DFT results

At the PBE+D3(BJ) level, TaTe2 (R-3m) (uniaxially strained by +3% along [11-20], zero transverse strain) (remark: without LO-TO splitting) shows a top optical phonon of 216 cm⁻¹. According to SevenNet-0 (machine-learned potential), ZrSnSi2O8 (Immm) (remark: without LO-TO splitting) has a top optical phonon of 857 cm⁻¹. According to DFT-PBE, Ag2SeBr6 (Fm-3m) (remark: without LO-TO splitting) has a top optical phonon of 219 cm⁻¹. According to MACE-MPA-0 (machine-learned potential), Ni2Si5 (P4/mmm) (remark: without LO-TO splitting) has a top optical phonon of 436 cm⁻¹. According to PBE+D3, Al3As2Sb (I-4m2) (remark: without LO-TO splitting) has a top optical phonon of 365 cm⁻¹. At the EAM (force field) level, FeAu2Ni (P4/mmm) (remark: not the ground state; without LO-TO splitting) shows a top optical phonon of 204 cm⁻¹. According to DFT-PBEsol, wurtzite CdS (P63mc) (-0.8% uniaxial strain along [11-20]) (remark: without LO-TO splitting) has a top optical phonon of 297 cm⁻¹. Measurements on CdS (F-43m) find a highest zone-centre phonon of 246 cm⁻¹ (film, 4.1 nm, 100 K, in situ resonant Raman). At the WC level, ordered Sn0.5Si0.5O2 (Cmmm) (remark: without LO-TO splitting) shows a top optical phonon of 820 cm⁻¹. According to SevenNet-0+D3(BJ) (machine-learned potential), KCdSb (P4/nmm) (remark: without LO-TO splitting) has a top optical phonon of 131 cm⁻¹. According to DFT-PBE, ordered Hf0.5Zr0.5N (P-6m2) (remark: without LO-TO splitting) has a top optical phonon of 632 cm⁻¹. According to PET-OMat-S (machine-learned potential), IrNi3Cu2Al4 (P3m1) (remark: without LO-TO splitting) has a top optical phonon of 380 cm⁻¹. According to DFT-PBEsol, ordered Ge0.75Si0.25 (P3m1) (remark: without LO-TO splitting) has a top optical phonon of 392 cm⁻¹. According to DFT-PBEsol, GaAlPSb (Pmm2) (+2% (010) biaxial strain, out-of-plane dimension fixed) (remark: without LO-TO splitting) has a top optical phonon of 377 cm⁻¹. At the MACE-MPA-0 (machine-learned potential) level, LiAuB2C2 (P-3m1) (remark: doubtful: it relaxed to a cell whose proportions differ from the given one's by over 8%; without LO-TO splitting) shows a top optical phonon of 726 cm⁻¹. According to DFT-PBEsol, ordered Mg0.75Zn0.25O (Pmm2) (+1.5% (010) biaxial strain, out-of-plane dimension fixed) (remark: without LO-TO splitting) has a top optical phonon of 529 cm⁻¹. According to PET-MAD-S 1.6 (machine-learned potential), CdZnSSe (Pmm2) (+0.8% axial strain in the [001] direction) (remark: without LO-TO splitting) has a top optical phonon of 275 cm⁻¹. At the DFT-PBEsol level, fluorite-type CoSi2 (Fm-3m) (-4.5% biaxial strain in the (001) plane, other dimensions held) (remark: without LO-TO splitting) shows a top optical phonon of 424 cm⁻¹. According to PET-OMat-S (machine-learned potential), C15 ZrMo2 (Fd-3m) (+1.6% (001) biaxial strain, out-of-plane dimension fixed) (remark: without LO-TO splitting) has a top optical phonon of 300 cm⁻¹. According to SevenNet-l3i5 (machine-learned potential), TeSnO4 (Cmmm) (remark: without LO-TO splitting) has a top optical phonon of 605 cm⁻¹. According to PET-OMat-S (machine-learned potential), Cd3BeZnSeTe4 (C222) (remark: without LO-TO splitting) has a top optical phonon of 398 cm⁻¹. According to PET-OMat-S (machine-learned potential), MnPd6Ni5 (P4/mmm) (remark: without LO-TO splitting) has a top optical phonon of 260 cm⁻¹. According to DFT-r2SCAN, Ba2PbHfO6 (Fm-3m) (cell parameters taken from Ba2PbTiO6) (remark: without LO-TO splitting) has a top optical phonon of 844 cm⁻¹. According to DFT-r2SCAN, IrAl (Pm-3m) (cell parameters taken from NiAl) (remark: without LO-TO splitting) has a top optical phonon of 392 cm⁻¹. At the DFT-PBEsol level, a sheet of NiO2 (+1.5% biaxial strain in its plane) (remark: without LO-TO splitting) shows a top optical phonon of 646 cm⁻¹.